DFT results

Q: What does DFT (PBEsol) give for monoclinic Ba$_4$PC in P2/m, No. 10?
A: The V/N is 42.5 Å^3/atom.

Task: estimate the DFT (r2SCAN) result for monoclinic NaICl$_2$ in C2/c, No. 15.
Answer: V/N 30.5 Å^3/atom

Q: What does TM give for cubic ScAgPb in F-43m, No. 216?
A: The V/N is 23.4 Å^3/atom.

Task: estimate the SevenNet-l3i5+D3(BJ) (machine-learned potential) result for orthorhombic ordered Ba$_{0.25}$Ca$_{0.75}$Te in Cmmm, No. 65.
Answer: V/N 34.1 Å^3/atom

Task: estimate the PET-MAD-S 1.6 (machine-learned potential) result for orthorhombic GaAl$_2$As$_3$ in Cmc2$_1$, No. 36.
Answer: V/N 22.9 Å^3/atom

Q: What does SOGGA give for monoclinic ordered Al$_{0.5}$In$_{0.5}$P$_{0.25}$As$_{0.75}$ in C2/m, No. 12?
A: The V/N is 19.5 Å^3/atom.

Task: estimate the DFT (r2SCAN) result for orthorhombic Ba$_2$PtAu in Amm2, No. 38.
Answer: V/N 31.5 Å^3/atom

Task: estimate the HSE06+D3(BJ) result for trigonal Sn$_3$S$_2$Se$_4$ in P3m1, No. 156 (uniaxial strain ε = +0.5% along [0001]).
Answer: V/N 23.7 Å^3/atom

Task: estimate the mBEEF result for monoclinic Y$_3$GeTeSe in C2, No. 5.
Answer: V/N 26.5 Å^3/atom

Task: estimate the MACE-MPA-0 (machine-learned potential) result for tetragonal InAuCu$_2$Sn$_8$ in I4/mmm, No. 139.
Answer: V/N 26.0 Å^3/atom

Task: estimate the DFT (r2SCAN) result for orthorhombic LaAg$_2$Pt$_3$ in Cmmm, No. 65.
Answer: V/N 19.6 Å^3/atom

Q: What does WC give for tetragonal ordered MgSe$_{0.5}$S$_{0.5}$ in P-4m2, No. 115 (superlattice period 1 + 1)?
A: The V/N is 25.0 Å^3/atom.

Task: estimate the PET-MAD-S 1.6 (machine-learned potential) result for tetragonal BaO2 in I4/mmm (-1% uniaxial strain along [100]).
Answer: V/N 16.4 Å^3/atom
Measurements on unstrained BaO2 (I4/mmm) find a volume of 16.33 Å³/atom (diffraction).

Task: estimate the rVV10 result for monoclinic InSbSe$_3$ in Cm, No. 8.
Answer: V/N 27.3 Å^3/atom

Q: What does DFT (r2SCAN) give for monoclinic Cs$_2$Te$_5$ in C2/m, No. 12?
A: The V/N is 43.7 Å^3/atom.

Task: estimate the DFT (PBEsol) result for tetragonal ordered Hf$_{0.5}$Zr$_{1.5}$Pd$_3$Ag in I4mm, No. 107.
Answer: V/N 17.1 Å^3/atom

Task: estimate the BEEF-vdW result for monoclinic Ga$_3$GeCN$_3$ in Pm, No. 6 (at 4.5 gigapascals).
Answer: V/N 11.7 Å^3/atom

Q: What does HSE06+D3 give for HgI2 in Cmc21 (at 2 GPa)?
A: The V/N is 35.7 Å^3/atom.
Experimentally, HgI2 (Cmc21) at ambient pressure has a volume of 40.75 Å³/atom (diffraction).

Q: What does PET-OMat-S (machine-learned potential) give for orthorhombic BaSi$_3$In in Fmm2, No. 42?
A: The V/N is 23.6 Å^3/atom.

Task: estimate the DFT (PBEsol) result for MoNiCu2 in P4mm.
Answer: V/N 12.1 Å^3/atom

Task: estimate the DFT (LDA) result for RbGaGeCl6 in P312.
Answer: V/N 27.9 Å^3/atom

Q: What does N12 give for trigonal Cd$_2$OSe in P3m1, No. 156 (at 1 gigapascals)?
A: The V/N is 21.5 Å^3/atom.

Task: estimate the DFT (PBEsol) result for rhombohedral ZnGePAs in R3m, No. 160 (at 1 gigapascals).
Answer: V/N 20.8 Å^3/atom

Q: What does SOGGA give for rhombohedral Mg$_2$Sn$_3$S$_3$Se$_2$ in R-3m, No. 166?
A: The V/N is 22.2 Å^3/atom.

Q: What does DFT (PBEsol) give for 9R-BaRuO3 in R-3m (-2.4% uniaxial strain along [11-20])?
A: The V/N is 13.3 Å^3/atom.
Experimentally, unstrained BaRuO3 (R-3m) has a volume of 13.78 Å³/atom (diffraction).

Task: estimate the PET-OMAD-S (machine-learned potential) result for γ-Ge3N4 in Fd-3m.
Answer: V/N 9.9 Å^3/atom

Q: What does PET-OMat-S (machine-learned potential) give for tetragonal B$_2$NP in P-4m2, No. 115 (biaxially strained by -1.5% in the (110) plane)?
A: The V/N is 8.4 Å^3/atom.

Task: estimate the hybrid DFT (HSE06) result for AlB2-type tantalum diboride.
Answer: V/N 9.1 Å^3/atom
Measurements on TaB2 (P6/mmm) find a volume of 8.90 Å³/atom (diffraction).

Task: estimate the PBEsol0 result for CdHg6Se7 in R3m.
Answer: V/N 28.2 Å^3/atom

Q: What does SevenNet-l3i5 (machine-learned potential) give for monoclinic sodium tetrafluoroaurate in C2/m, No. 12?
A: The V/N is 16.5 Å^3/atom.
As measured, NaAuF4 (I4/mcm) has a volume of 13.90 Å³/atom (diffraction).

Task: estimate the SevenNet-l3i5 (machine-learned potential) result for rhombohedral LiSnNO in R3m, No. 160.
Answer: V/N 13.9 Å^3/atom

Task: estimate the DFT (r2SCAN) result for monoclinic YBS$_3$ in C2/m, No. 12 (biaxially strained by +2.25% in the (001) plane).
Answer: V/N 18.6 Å^3/atom